C4O2S4 (P21/c): theory against experiment

### Volume
| source | value | notes |
|---|---|---|
| HSE06+D3 | 17.99 Å³/atom | calculated |
| r²SCAN+D3(BJ)-ATM | 16.89 Å³/atom | calculated |
| MACE-MPA-0+D3(BJ) (machine-learned potential) | 17.4 Å³/atom | calculated |
| PET-OMat-S+D3(BJ) (machine-learned potential) | 17.66 Å³/atom | calculated |
| rVV10 | 16.49 Å³/atom | calculated |
| r²SCAN+D4 | 16.82 Å³/atom | calculated |
| r²SCAN+rVV10 | 16.37 Å³/atom | calculated |
| r²SCAN+D3(BJ) | 16.67 Å³/atom | calculated |
| lab | 17.27 Å³/atom | 293 K, diffraction |